Ge₂N₄Si (#6) / HSE06@PBE / calculated band gap E_g: 4.43 eV
Sc2Si2O7 (C2/m), on the lattice of Er2Si2O7 / HSE06 / calculated band gap E_g: 5.67 eV
GeO₆Si₂ (#21), P = 3 GPa / HSE06@PBE / calculated band gap E_g: 6.70 eV
AlBBaF₂O₃ (#190), under biaxial strain of -1% in the (0001) plane / PBE0@PBE / calculated band gap E_g: 9.11 eV; vs expt.: unstrained AlBBaF2O3 (P-62c): optical gap = 7.52 eV (UV absorption edge)
Na2SiO3 (Cmc21) / PBEsol / calculated band gap E_g: 3.89 eV
h-BN, uniaxial strain ∥ [11̄00]: -3%, transverse dimensions constant / LDA (remark: doubtful: the cell may not be fully relaxed) / calculated band gap E_g: 3.49 eV; vs expt.: unstrained BN (hexagonal, P63/mmc): band gap = 5.95 eV (single crystal, direct, estimated from experiment)
LiNbO₃ (#127) / PBE0@PBE / calculated band gap E_g: 4.29 eV; vs expt.: LiNbO3 (R3c): optical gap = 3.8 eV (optical absorption)
ordered Sc₀.₅In₀.₅N (#166) / GW (G0W0@PBE) / calculated band gap E_g: 2.95 eV
Ge₆PbSi₅ (#5) / HSE06 / calculated band gap E_g: 0.93 eV
LuO₃Y (#194), uniaxial strain ∥ [0001]: -3.6%, transverse dimensions constant / PBE0@PBE / calculated band gap E_g: 5.83 eV
B₂Be₃O₆ (#136), under uniaxial strain of -1% in the [100] direction / LDA / calculated band gap E_g: 7.29 eV
1T-HfS₂ / GW (G0W0@PBE) / calculated band gap E_g: 1.81 eV; vs expt.: band gap = 2.0 eV (indirect)
β′-AgZn (#221), under uniaxial strain of +2% in the [111] direction / PBE+SOC / calculated band gap E_g: 0.00 eV; vs expt.: unstrained AgZn (phase not stated): band gap = 0 eV (metallic, no gap)
Se (P3121), +1.2% biaxial strain in the (0001) plane / PBE+D3(BJ) / calculated band gap E_g: 0.53 eV; vs expt.: unstrained Se (hexagonal, P3121): band gap = 1.74 eV (300 K, direct)
Cs₂I₆LaLi (#225) / LDA / calculated band gap E_g: 3.00 eV
AlLaO₆Sc₂ (#146), P = 12 GPa / HSE06 / calculated band gap E_g: 5.91 eV